Calculated properties

r²SCAN+D3 run on Mg(OH)2 in Pna21 finished: ΔHf = -1.85 eV atom⁻¹; vs measured: Mg(OH)2 (P-3m1): formation enthalpy = -924.8 kJ/mol (298.15 K, assessed experimental reference value)
r²SCAN run on tetragonal Co4Be3P in I4/mmm finished: ΔHf = -0.39 eV atom⁻¹
r²SCAN run on rhombohedral SrHf3C2N2 in R-3m finished: ΔHf = -1.32 eV atom⁻¹
r²SCAN run on KIrP2 in I-42d finished: ΔHf = -0.34 eV atom⁻¹
r²SCAN run on orthorhombic Na6CuPd2O6 in Immm finished: ΔHf = -1.24 eV atom⁻¹
r²SCAN run on NaBiS2 in R-3m finished: ΔHf = -0.88 eV atom⁻¹
r²SCAN run on orthorhombic Pd3Pt2Sb2 in Ibam finished: ΔHf = -0.37 eV atom⁻¹
r²SCAN run on rhombohedral Ba2Ag6Al11 in R-3m finished: ΔHf = -0.17 eV atom⁻¹
r²SCAN run on tetragonal Li8GdAg in P4mm finished: ΔHf = -0.04 eV atom⁻¹
r²SCAN+U run on Bi2VO5 in I4mm finished: ΔHf = -1.77 eV atom⁻¹
GGA-PBE run on orthorhombic potassium aurate (KAuO2) in Pmmm finished: ΔHf = -0.80 eV atom⁻¹
r²SCAN+U run on monoclinic nickel ferrite (NiFe2O4) in C2 finished: ΔHf = -1.52 eV atom⁻¹; vs measured: NiFe2O4 (cubic, Fd-3m): formation enthalpy = -1077 kJ/mol
r²SCAN run on tetragonal YMo2Si2C in P4/mmm finished: ΔHf = -0.47 eV atom⁻¹
r²SCAN+rVV10 run on hexagonal LiCaAs in P63/mmc finished: ΔHf = -1.21 eV atom⁻¹
r²SCAN+U run on Li5Al3Mo2O10 in Pc finished: ΔHf = -2.63 eV atom⁻¹
r²SCAN run on orthorhombic PtCuBe2 in Cmme finished: ΔHf = -0.45 eV atom⁻¹